Computed values

Calculations on Mg2AsCl (space group P3m1) (+2.4% biaxial strain in the (0001) plane) with DFT-PBEsol yield a calculated energy band gap of 1.30 eV. Calculations on Au$_{2}$Mn (space group I4/mmm, No. 139) with DFT-PBE yield a DOS within ~0.2 eV of E$_{F}$ of 0.298 states/eV per atom, an average Fermi velocity of 8.585 10⁵ m/s, a spin polarization near E$_{F}$ of 2.21 % and a maximum local spin moment of 4.286 Bohr magnetons. Experiment gives it an ordered moment of 3.6 μB (powder, for Mn, 0 K, neutron diffraction). With DFT-PBEsol, we obtain for ordered Si$_{0.5}$Ge$_{0.5}$ (space group Ama2, No. 40) (uniaxial strain ε = -1% along [010]) an a-axis length of 3.943 Å, a length of lattice vector b of 10.99 Å, a lattice parameter c of 7.883 Å, a crystallographic density D$_{x}$ of 3.916 g/cm³, an average nearest-neighbor distance of 2.378 Å and a minimum first-shell distance around Si of 2.363 Å. With DFT-PBEsol, we obtain for Sn$_{4}$Cu$_{4}$PdAu$_{3}$ (space group Amm2, No. 38) (uniaxial strain ε = -1.5% along [100]) an a-axis length of 5.595 Å, a length of lattice vector b of 5.684 Å, a lattice parameter c of 13.01 Å, a crystallographic density D$_{x}$ of 11.45 g/cm³, an average nearest-neighbor distance of 2.655 Å and a minimum first-shell distance around Sn of 2.666 Å. Calculations on CdPbRb$_{2}$Br$_{6}$ (space group P4/mmm, No. 123) with PET-MAD-S 1.6 (machine-learned potential) yield a V/N of 37.7 Å³ per atom. With GW (G₀W₀@LDA), we obtain for tetragonal lead(II) titanate (ε$_{biax}$ = +2.4% in the (001) plane, all other strains zero) a calculated lowest direct band-gap energy E$_{dir}$ of 3.672 eV. Calculations on Cu$_{4}$LiPAs$_{2}$ (space group P4/mmm, No. 123) (P = 12 GPa) with DFT-PBEsol yield a relative volume change of -17.77 %. Calculations on Ge3Si5 (space group Cmm2) (-1.6% uniaxial strain along [010]) with PBE0@PBE yield a calculated lowest direct band-gap energy E$_{dir}$ of 1.364 eV. Calculations on TaSiC2 (space group P63mc) with DFT-r2SCAN yield a calculated energy band gap of 0.00 eV. With DFT-PBEsol, we obtain for Zr$_{3}$Se$_{2}$S$_{4}$ (space group P$\bar{1}$, No. 2) (-0.5% biaxial strain parallel to (001)) an orientationally averaged effective hole mass (harmonic average) of 0.666 m₀. With DFT-PBEsol, we obtain for zinc-blende CdTe (space group F-43m) (at 2 GPa) a V/N of 32.8 Å³ per atom. In experiments on CdTe (F-43m) at ambient pressure, the volume is 34.01 Å³/atom (diffraction). With PET-OMAD-S (machine-learned potential), we obtain for VNbCB (space group R3m) a V/N of 10.3 Å³ per atom. With DFT-PBEsol, we obtain for Pt$_{3}$Fe$_{13}$ (space group P4/mmm, No. 123) a V/N of 12.2 Å³ per atom. With MACE-MPA-0 (machine-learned potential), we obtain for zinc tin trioxide (ZnSnO$_{3}$) (space group R32, No. 155) a bulk modulus K of 157 GPa. Calculations on Li2TaNbO6 (space group R-3) (at 2 GPa) with SevenNet-0 (machine-learned potential) yield a V/N of 10.8 Å³ per atom. Calculations on a sheet of niobium(IV) selenide (NbSe$_{2}$) with DFT-r2SCAN yield a workfunction of 5.03 eV. With DFT-PBEsol, we obtain for a sheet of Zr4S5Se3 an electron affinity of 5.30 eV. With DFT-r2SCAN, we obtain for Mo$_{3}$W$_{2}$HfC$_{6}$ (space group P3m1, No. 156) a V/N of 10.8 Å³ per atom. With DFT-PBEsol, we obtain for BiCaI (space group Fmmm, No. 69) (P = 2 GPa) a DOS within ~0.2 eV of E$_{F}$ of 0.246 states/eV per atom. With DFT-r2SCAN, we obtain for B2 MnNi a DOS within ~0.2 eV of E$_{F}$ of 0.490 states/eV per atom, an average Fermi velocity of 4.808 10⁵ m/s, a spin polarization near E$_{F}$ of -38.65 % and a maximum local spin moment of 3.841 Bohr magnetons. Calculations on Cu2SSe (space group P-6m2) with DFT-PBE yield an enthalpy of formation of -0.15 eV/atom. Calculations on NiAg (space group P4/mmm, No. 123) with CHGNet 0.3.0 (machine-learned potential) yield a V/N of 14.4 Å³ per atom. Calculations on indium monophosphide (InP) with GFN1-xTB (tight binding) yield a bulk modulus K of 68 GPa. Experimentally, it has a bulk modulus of 71 GPa (cubic). With GW (G₀W₀@PBE), we obtain for ordered Sn$_{0.5}$Si$_{0.5}$O$_{2}$ (space group Cmmm, No. 65) a calculated lowest direct band-gap energy E$_{dir}$ of 3.615 eV.